Calculated properties

Task: estimate the r2SCAN meta-GGA result for half-Heusler ZrCoBi (+0.75% [110] uniaxial strain).
Answer: E_strained − E_unstrained 0.533 meV atom⁻¹ and uniaxial stress (+ tensile, − compressive) 1.215 GPa

Task: estimate the DFT-LDA result for Cl1 P1 W1 in P-6m2.
Answer: electronic density of states near the Fermi level (within about 0.2 eV) 0.624 states/eV per atom

Task: estimate the DFT (PBE) result for Ru4 Si3 Sn1 in R3 (remark: doubtful: the gap is so narrow that the bands may be crossed or inverted).
Answer: calculated band gap 0.03 eV

Task: estimate the WC result for Fe2 Pd1 Pt1 in Pmmm.
Answer: electronic density of states near the Fermi level (within about 0.2 eV) 0.644 states/eV per atom, average Fermi velocity 4.438 10⁵ m/s, spin polarisation of the electronic states near the Fermi level -44.01 % and maximum site-projected spin moment 2.825 Bohr magnetons

Q: What does r2SCAN meta-GGA give for O4 Si1 Ti1 in F-43m (+3.6% [110]/[001] shear strain)?
A: The calculated smallest valence-to-conduction band gap at the same k-point is 4.605 eV.

Q: What does PET-MAD-S 1.6 (machine-learned potential) give for zinc blende GaBi (under biaxial strain of -2% in the (110) plane)?
A: The lowest Γ-point phonon frequency excluding acoustic modes (imaginary reported as negative) is 191.0 1/cm.

Q: What does DFT (PBEsol) give for Sc4TiN4P in Cm (-4.5% biaxial strain in the (100) plane)?
A: The cell parameter a is 10.92 angstrom, the length of lattice vector b is 3.040 angstrom, the length of lattice vector c is 7.765 angstrom, the volumetric mass density is 4.620 g/cm³, the nearest-neighbor distance averaged over all atoms is 2.156 angstrom and the minimum first-shell distance around Sc is 2.095 angstrom.

Task: estimate the AM05 result for As5 Ga3 In2 in R3m (remark: doubtful: it includes the strain energy of another functional's geometry).
Answer: formation energy from the elements -0.25 eV atom⁻¹

Q: What does DFT (PBE) give for Co1 Er2 Si2 in C2/m?
A: The formation energy from the elements is -0.78 eV atom⁻¹.

Q: What does DFT-LDA give for In1 K1 O1 Se1 in Pmm2?
A: The volume is 24.7 Å3/atom.

Experiment gives Ni (Fm-3m) a C12 of 152 GPa (fcc, single crystal), a C44 of 124.7 GPa (cubic, single crystal, 298 K), an ordered moment of 0.62 μB (for Ni, neutron scattering), a Poisson's ratio of 0.31 (293 K), a longitudinal speed of sound of 6.04 km/s (polycrystal, 295 K) and a transverse speed of sound of 3 km/s (approximate).
Task: estimate the DFT (PBE) result for Ni in Fm-3m.
Answer: single-crystal elastic constant C12 156.8 GPa, single-crystal elastic constant C44 127.8 GPa, maximum site-projected spin moment 0.649 Bohr magnetons, Hill-averaged Poisson ratio 0.294, longitudinal sound velocity v_l (polycrystalline) 5.981 km/s and v_t (polycrystal) 3.230 km/s

Task: estimate the PET-OMat-S (machine-learned potential) result for Ge2 Ni3 Pt1 Si2 in Pm.
Answer: arithmetic mean of the Voigt and Reuss shear moduli 55.42 GPa and modulus of elasticity (Hill average) 147.9 GPa

Task: estimate the ADP (force field) result for fcc Ta.
Answer: ΔE vs. BCC 124.3 meV atom⁻¹

In experiments on SnO2 (P42/mnm), the band gap is 3.6 eV (n-type).
Q: What does HSE06 hybrid DFT give for rutile SnO2?
A: The calculated smallest valence-to-conduction band gap at the same k-point is 2.341 eV.

Task: estimate the PET-OMAD-S (machine-learned potential) result for In3Ga2AlN6 in P3m1.
Answer: lowest Γ-point phonon frequency excluding acoustic modes (imaginary reported as negative) 51.40 1/cm

Task: estimate the DFT (PBE) result for TaSiC2 in P3m1 (-3.6% uniaxial strain along [0001]).
Answer: electronic density of states near the Fermi level (within about 0.2 eV) 0.219 states/eV per atom

In experiments on Al1 N1 (F-43m), the electronic permittivity is 4.2 (zinc blende).
Task: estimate the DFT-LDA result for Al1 N1 in F-43m.
Answer: direction-averaged optical dielectric constant 4.594

Experimentally, GaN (P63mc) has a band gap of 3.4 eV (2H).
Q: What does LAK give for wurtzite GaN in P6_3mc?
A: The calculated smallest valence-to-conduction band gap at the same k-point is 2.513 eV.

Task: estimate the SevenNet-0 (machine-learned potential) result for K2 Nb1 S6 Ta1 in P4/mmm.
Answer: volume 22.8 Å3/atom

In experiments on unstrained RuAl2 (Fddd), the band gap is 0.3 eV (polycrystal, 95% dense, Arrhenius fit of resistivity above 500 K).
Task: estimate the r²SCAN0 result for TiSi2-type RuAl2 (+2% [100] uniaxial strain).
Answer: calculated band gap 1.44 eV

Q: What does DFT (PBEsol) give for Ge1 O8 Sn3 in C2/m (-1.6% [010] uniaxial strain)?
A: The volume is 11.4 Å3/atom.

Task: estimate the PET-OMat-S (machine-learned potential) result for Hf1 O8 Zr3 in P-42m (under biaxial strain of +1% in the (001) plane).
Answer: volume 11.7 Å3/atom

Task: estimate the SevenNet-0 (machine-learned potential) result for La1 Lu1 O3 in P3m1 (under biaxial strain of -0.8% in the (0001) plane).
Answer: lowest Γ-point phonon frequency excluding acoustic modes (imaginary reported as negative) 89.47 1/cm

In experiments on AgInSe2 (chalcopyrite, I-42d), the band gap is 1.24 eV (300 K).
Task: estimate the LDA (VWN) result for AgInSe2 in I4/mcm.
Answer: calculated band gap 0.00 eV

Q: What does DFT-LDA give for Ag2 Cd1 Tl1 in Pmm2?
A: The electronic density of states near the Fermi level (within about 0.2 eV) is 0.306 states/eV per atom and the average Fermi velocity is 9.932 10⁵ m/s.

Task: estimate the PET-OMAD-S (machine-learned potential) result for Ga1 In1 O6 Y2 in P-6m2 (at a pressure of 3 GPa).
Answer: volume 12.9 Å3/atom

Task: estimate the DFT-LDA result for W2Ag in P-3m1.
Answer: volume 15.5 Å3/atom

Task: estimate the DFT-LDA result for Cu1 Ga1 Si1 in P4/nmm (under biaxial strain of -3% in the (001) plane).
Answer: electronic density of states near the Fermi level (within about 0.2 eV) 0.254 states/eV per atom and mean biaxial stress (tension positive) -1.911 GPa

Experimentally, unstrained LaCN2Cl (P21/m) has a volume of 15.92 Å³/atom (diffraction).
Task: estimate the DFT (PBEsol) result for LaCN2Cl in P21/m (+4.5% biaxial strain in the (001) plane).
Answer: volume 16.4 Å3/atom

Q: What does r2SCAN meta-GGA give for Al2 As1 Sb1 in P3m1?
A: The v_t (polycrystal) is 3.030 km/s and the Debye temperature Θ_D from the average sound velocity is 338.1 K.

Q: What does MACE-MPA-0 (machine-learned potential) give for Au7 Cu1 in C2/m?
A: The arithmetic mean of the Voigt and Reuss shear moduli is 21.66 GPa and the modulus of elasticity (Hill average) is 61.66 GPa.

Task: estimate the DFT (PBEsol) result for Co3 Pt2 Si10 in C2/m.
Answer: volumetric mass density 6.811 g/cm³, nearest-neighbor distance averaged over all atoms 2.302 angstrom, cell parameter a 6.658 angstrom, length of lattice vector b 3.843 angstrom, length of lattice vector c 16.32 angstrom and β (conventional cell) 97.97 °